Simulation summary

When Ag3Sb4F24 in I-43d is calculated with r2SCAN, the cell volume per atom is 15 Å³ per atom.
When FeMoBaP2 in I-4m2, no. 119 is calculated with r2SCAN, the cell volume per atom is 20 Å³ per atom.
We ran r2SCAN+U+rVV10 on Na2TlMnCl8 in P-1 and found that its cell volume per atom is 25 Å³ per atom.
We ran r2SCAN on Ba4ScNb3O12 in Im-3m and found that its cell volume per atom is 14 Å³ per atom.
We ran r2SCAN+U+rVV10 on V2AtBr5 in C2 and found that its cell volume per atom is 30 Å³ per atom.
We ran r2SCAN+rVV10 on Ac5RbTe8 in I-4, no. 82 and found that its cell volume per atom is 36 Å³ per atom.
We ran r2SCAN+rVV10 on La2SnN in Cccm and found that its cell volume per atom is 29 Å³ per atom.
We ran r2SCAN on Pd9Au2Sb in P4/mmm and found that its cell volume per atom is 16 Å³ per atom.
We ran r2SCAN on PtKO3 in R-3, no. 148 and found that its cell volume per atom is 15 Å³ per atom.
We ran r2SCAN+U on Fe7MnCaSr7O24 in R3m, no. 160 and found that its cell volume per atom is 11 Å³ per atom.
We ran r2SCAN on Ti6TaRu5 in Immm and found that its cell volume per atom is 15 Å³ per atom.
When C30H30Fe2N6O11 in C2, no. 5 is calculated with r2SCAN+rVV10, the cell volume per atom is 10 Å³ per atom.
We ran r2SCAN on Pd3NiZrHf2As4 in Pm, no. 6 and found that its cell volume per atom is 18 Å³ per atom.
We ran r2SCAN on AgLa2LiO2Se2 in P-4m2, no. 115 and found that its cell volume per atom is 20 Å³ per atom.
We ran r2SCAN on CoLa2Ge3 in P6/mmm, no. 191 and found that its cell volume per atom is 22 Å³ per atom.
We ran r2SCAN on Sc4Y5 in P63/mcm, no. 193 and found that its cell volume per atom is 29 Å³ per atom.
When AuCsCl2 in R-3m, no. 166 is calculated with r2SCAN+rVV10, the cell volume per atom is 47 Å³ per atom.
We ran r2SCAN on Ga3Au2Ag3 in Cmcm, no. 63 and found that its cell volume per atom is 17 Å³ per atom.
We ran r2SCAN+rVV10 on ZrTl2I2Br4 in C2/m, no. 12 and found that its cell volume per atom is 34 Å³ per atom.
We ran r2SCAN on TaAc3O7 in Cmcm, no. 63 and found that its cell volume per atom is 16 Å³ per atom.
When Ag2Ca in Cmcm, no. 63 is calculated with r2SCAN, the cell volume per atom is 23 Å³ per atom. When Ag2Ca (Imma) is measured, the volume is 23.05 Å³/atom (diffraction).
We ran r2SCAN+rVV10 on Ba4AsBr3 in Cmmm, no. 65 and found that its cell volume per atom is 36 Å³ per atom.
When Mn3LaSi2 in C2/m, no. 12 is calculated with r2SCAN, the cell volume per atom is 18 Å³ per atom.
When SrCa2Ni9 in R-3m is calculated with r2SCAN, the cell volume per atom is 15 Å³ per atom.
When Na3EuC3O9 in Ama2, no. 40 is calculated with r2SCAN, the cell volume per atom is 12 Å³ per atom. Measurements on it find a volume of 12.24 Å³/atom (diffraction).
We ran r2SCAN+U on NpFeRb2O6 in Fm-3m, no. 225 and found that its cell volume per atom is 14 Å³ per atom.
We ran r2SCAN on VMn4Ga in C2/m and found that its cell volume per atom is 14 Å³ per atom.
We ran r2SCAN on Au4Ca3Ge2 in C2/m, no. 12 and found that its cell volume per atom is 22 Å³ per atom.
We ran r2SCAN on W4VNb3 in P4/mmm, no. 123 and found that its cell volume per atom is 16 Å³ per atom.
When InCuPtPd in Pmmm, no. 47 is calculated with r2SCAN, the cell volume per atom is 15 Å³ per atom.
When Sn2Pt5Ba in Immm, no. 71 is calculated with r2SCAN, the cell volume per atom is 20 Å³ per atom.
We ran r2SCAN+U on cobalt ultraphosphate in P21/c, no. 14 and found that its cell volume per atom is 13 Å³ per atom. Experimentally, it has a volume of 12.88 Å³/atom (diffraction).